Q: What does r2SCAN give for tetragonal Cl5 Nb1 Rb2 Se1 in I4mm, No. 107 (pressurized to 2 GPa)?
A: The a-axis length is 6.941 Å, the unit-cell parameter c is 9.942 Å, the density is 3.605 g/cm3, the average nearest-neighbor distance is 2.643 Å, the minimum distance from Cl to its nearest neighbors is 2.407 Å and the d_max from Cl to its first coordination shell is 2.586 Å.

Q: What does rev-vdW-DF2 give for SnZnS2 in R3m?
A: The a-axis length is 3.829 Å, the unit-cell parameter c is 23.29 Å, the density is 4.183 g/cm3 and the average nearest-neighbor distance is 2.437 Å.

Q: What does r2SCAN give for orthorhombic yttrium gallium aluminum nitride YGaAl3N5 in Imm2, No. 44 (+1% (100) biaxial strain)?
A: The a-axis length is 3.211 Å, the cell parameter along the b axis is 3.261 Å, the unit-cell parameter c is 23.14 Å, the density is 4.242 g/cm3, the average nearest-neighbor distance is 1.958 Å and the minimum distance from Y to its nearest neighbors is 2.213 Å.

Task: estimate the r2SCAN result for rhombohedral sodium lithium bismuth iodide NaLi2BiI6 in R3, No. 146 (+1.5% (0001) biaxial strain).
Answer: a-axis length 7.804 Å, unit-cell parameter c 20.91 Å, density 4.549 g/cm3, average nearest-neighbor distance 3.022 Å, minimum distance from I to its nearest neighbors 2.967 Å and d_max from I to its first coordination shell 3.285 Å

Task: estimate the r2SCAN result for cubic platinum aluminum germanide PtAlGe in F-43m, No. 216.
Answer: a-axis length 5.926 Å, density 9.405 g/cm3, average nearest-neighbor distance 2.566 Å and Al–neighbour distance averaged over the 4 closest atoms 2.566 Å

Task: estimate the HSE06 result for tetragonal Ag2 Cd1 Ge1 S4 in I-4, No. 82 (+1.5% (001) biaxial strain).
Answer: a-axis length 5.907 Å, unit-cell parameter c 10.78 Å, density 4.670 g/cm3, average nearest-neighbor distance 2.363 Å, minimum distance from Ag to its nearest neighbors 2.561 Å and d_max from Ag to its first coordination shell 2.636 Å
Experiment gives unstrained Ag2 Cd1 Ge1 S4 (orthorhombic) a density of 4.827 g/cm³ (calculated from X-ray cell).

Task: estimate the r2SCAN result for rock-salt zirconium nitride.
Answer: a-axis length 4.586 Å, density 7.247 g/cm3, average nearest-neighbor distance 2.293 Å and Zr–neighbour distance averaged over the 6 closest atoms 2.293 Å
When it is measured, a = 4.56 Å (cubic, 298 K) and the density is 7.09 g/cm³ (fcc).

Task: estimate the r2SCAN result for Mg2Pd2Ga in Immm.
Answer: a-axis length 4.059 Å, cell parameter along the b axis 5.542 Å, unit-cell parameter c 7.705 Å, density 6.346 g/cm3 and average nearest-neighbor distance 2.594 Å

Q: What does r2SCAN give for hexagonal nickel germanide Ni3Ge in P6_3/mmc, No. 194?
A: The a-axis length is 5.023 Å, the unit-cell parameter c is 4.040 Å, the density is 9.358 g/cm3, the average nearest-neighbor distance is 2.485 Å, the minimum distance from Ni to its nearest neighbors is 2.484 Å and the d_max from Ni to its first coordination shell is 2.519 Å.

Q: What does r2SCAN give for monoclinic indium gallium phosphide In3GaP4 in Pm, No. 6?
A: The a-axis length is 6.721 Å, the cell parameter along the b axis is 4.082 Å, the unit-cell parameter c is 7.089 Å, the density is 4.594 g/cm3, the average nearest-neighbor distance is 2.462 Å and the lattice angle β of the conventional cell is 90.02 °.

Task: estimate the r2SCAN result for orthorhombic sodium indium phosphide Na3InP2 in Ibam, No. 72 (-1% (001) biaxial strain).
Answer: a-axis length 6.620 Å, cell parameter along the b axis 13.63 Å, unit-cell parameter c 6.492 Å, density 2.787 g/cm3, average nearest-neighbor distance 2.727 Å and minimum distance from Na to its nearest neighbors 2.812 Å

Task: estimate the HSE06+D3 result for InSiTe3 in P-31m.
Answer: a-axis length 7.050 Å, unit-cell parameter c 7.302 Å, density 5.555 g/cm3, average nearest-neighbor distance 2.561 Å, minimum distance from In to its nearest neighbors 2.998 Å and d_max from In to its first coordination shell 2.998 Å

Q: What does r2SCAN give for CsCaP in P4/nmm (+1% biaxial strain in the (001) plane)?
A: The a-axis length is 5.134 Å, the unit-cell parameter c is 8.034 Å, the density is 3.199 g/cm3, the average nearest-neighbor distance is 3.158 Å, the minimum distance from P to its nearest neighbors is 2.907 Å and the d_max from P to its first coordination shell is 2.907 Å.

Q: What does HSE06 give for trigonal cesium silver tin chloride CsAgSnCl6 in P312, No. 149?
A: The a-axis length is 6.943 Å, the unit-cell parameter c is 7.623 Å, the density is 2.986 g/cm3 and the average nearest-neighbor distance is 2.607 Å.

Task: estimate the r2SCAN result for tetragonal As2 In5 P3 in I-4m2, No. 119.
Answer: a-axis length 4.236 Å, unit-cell parameter c 29.90 Å, density 5.057 g/cm3 and average nearest-neighbor distance 2.581 Å

Task: estimate the r2SCAN result for half-Heusler MnCoTe (ε_[111] = +3%, uniaxial).
Answer: a-axis length 5.871 Å, density 7.932 g/cm3, average nearest-neighbor distance 2.528 Å, minimum distance from Mn to its nearest neighbors 2.526 Å, d_max from Mn to its first coordination shell 2.590 Å and mean strain normal to the load axis -0.861 %

Task: estimate the HSE06 result for cubic sodium molybdenum thallium fluoride NaMoTl2F6 in Fm-3m, No. 225.
Answer: a-axis length 8.711 Å, density 6.447 g/cm3, average nearest-neighbor distance 2.284 Å, minimum distance from Na to its nearest neighbors 2.302 Å and d_max from Na to its first coordination shell 2.302 Å
When it is measured, a = 8.64 Å (powder, X-ray diffraction) and the density is 6.45 g/cm³ (elpasolite, powder).

Q: What does r2SCAN give for trigonal scandium oxide Sc2O in P-3m1, No. 164?
A: The a-axis length is 3.224 Å, the unit-cell parameter c is 5.190 Å, the density is 3.763 g/cm3 and the average nearest-neighbor distance is 2.237 Å.

Task: estimate the r2SCAN result for monoclinic strontium cyanamide in C2/m, No. 12.
Answer: a-axis length 6.885 Å, cell parameter along the b axis 3.975 Å, unit-cell parameter c 5.539 Å, density 3.072 g/cm3, average nearest-neighbor distance 1.582 Å and Sr–neighbour distance averaged over the 6 closest atoms 2.632 Å

Task: estimate the r2SCAN+rVV10 result for trigonal Mo2 Se5 Te3 Ti2 in P3m1, No. 156 (+2% (0001) biaxial strain).
Answer: a-axis length 3.548 Å, unit-cell parameter c 26.50 Å, density 6.124 g/cm3, average nearest-neighbor distance 2.613 Å, minimum distance from Mo to its nearest neighbors 2.573 Å and d_max from Mo to its first coordination shell 2.734 Å

Task: estimate the PBEsol result for trigonal As1 Ga3 N2 in P3m1, No. 156.
Answer: a-axis length 3.415 Å, unit-cell parameter c 17.34 Å, density 5.918 g/cm3 and average nearest-neighbor distance 2.054 Å

Q: What does r2SCAN give for orthorhombic Al1 As1 Ga3 Sb3 in Pmm2, No. 25 (+2.4% (100) biaxial strain)?
A: The a-axis length is 4.214 Å, the cell parameter along the b axis is 8.737 Å, the unit-cell parameter c is 6.151 Å, the density is 4.960 g/cm3, the average nearest-neighbor distance is 2.593 Å and the minimum distance from Ga to its nearest neighbors is 2.534 Å.

Task: estimate the r2SCAN result for tetragonal lithium thallium aluminum selenide Li2TlAlSe4 in I-4, No. 82.
Answer: a-axis length 5.947 Å, unit-cell parameter c 11.41 Å, density 4.618 g/cm3, average nearest-neighbor distance 2.470 Å, minimum distance from Li to its nearest neighbors 2.538 Å and d_max from Li to its first coordination shell 2.572 Å

Q: What does PBEsol give for B19 MoRh?
A: The a-axis length is 4.381 Å, the cell parameter along the b axis is 2.721 Å, the unit-cell parameter c is 4.780 Å, the density is 11.59 g/cm3, the average nearest-neighbor distance is 2.683 Å and the minimum distance from Rh to its nearest neighbors is 2.683 Å.

Task: estimate the r2SCAN result for monoclinic platinum palladium silicide Pt3PdSi2 in Cm, No. 8.
Answer: a-axis length 6.928 Å, cell parameter along the b axis 4.051 Å, unit-cell parameter c 6.930 Å, density 13.46 g/cm3, average nearest-neighbor distance 2.462 Å and lattice angle β of the conventional cell 108.4 °

Task: estimate the r2SCAN result for rhombohedral Al2 C1 N1 O1 Sc1 in R-3m, No. 166.
Answer: a-axis length 3.226 Å, unit-cell parameter c 44.40 Å, density 3.508 g/cm3 and average nearest-neighbor distance 1.968 Å

Q: What does r2SCAN give for tetragonal Co4Zn intermetallic in I4/m, No. 87 (pressurized to 12 GPa)?
A: The a-axis length is 5.510 Å, the unit-cell parameter c is 3.502 Å, the density is 9.403 g/cm3, the average nearest-neighbor distance is 2.428 Å, the minimum distance from Zn to its nearest neighbors is 2.473 Å and the d_max from Zn to its first coordination shell is 2.484 Å.

Task: estimate the r2SCAN result for trigonal cesium lead fluoride Cs2PbF6 in P-3m1, No. 164 (pressurized to 3 GPa).
Answer: a-axis length 6.266 Å, unit-cell parameter c 4.797 Å, density 5.976 g/cm3, average nearest-neighbor distance 2.270 Å, minimum distance from F to its nearest neighbors 2.071 Å and d_max from F to its first coordination shell 2.071 Å

Q: What does r2SCAN give for orthorhombic titanium nickel germanide TiNiGe in Pnma, No. 62 (ε_[010] = -2%, uniaxial)?
A: The a-axis length is 6.270 Å, the cell parameter along the b axis is 3.650 Å, the unit-cell parameter c is 7.139 Å, the density is 7.285 g/cm3, the average nearest-neighbor distance is 2.425 Å and the minimum distance from Ge to its nearest neighbors is 2.342 Å.
Experimentally, TiNiGe (Pnma) has a = 6.244, b = 3.747, c = 7.147 Å (powder, experimental cell quoted from ICSD 53862, on the paper's own axes). Experimentally, unstrained TiNiGe (NiTiSi type, Pnma) has a density of 7.11 g/cm³ (293 K, X-ray density, X-ray diffraction).

Q: What does r2SCAN give for AgPN2 in I-42d (at 8 GPa)?
A: The a-axis length is 4.808 Å, the unit-cell parameter c is 7.356 Å, the density is 6.518 g/cm3, the average nearest-neighbor distance is 1.810 Å, the minimum distance from N to its nearest neighbors is 1.629 Å and the d_max from N to its first coordination shell is 1.629 Å.

Task: estimate the r2SCAN+D3(BJ) result for trigonal Hf1 Se2 Te2 Zr1 in P-3m1, No. 164 (-0.5% (0001) biaxial strain).
Answer: a-axis length 3.826 Å, unit-cell parameter c 13.11 Å, density 6.826 g/cm3, average nearest-neighbor distance 2.781 Å, minimum distance from Hf to its nearest neighbors 2.685 Å and d_max from Hf to its first coordination shell 2.685 Å

Task: estimate the r2SCAN result for tetragonal AuInSn intermetallic in P4/nmm, No. 129.
Answer: a-axis length 4.301 Å, unit-cell parameter c 7.503 Å, density 10.30 g/cm3 and average nearest-neighbor distance 2.808 Å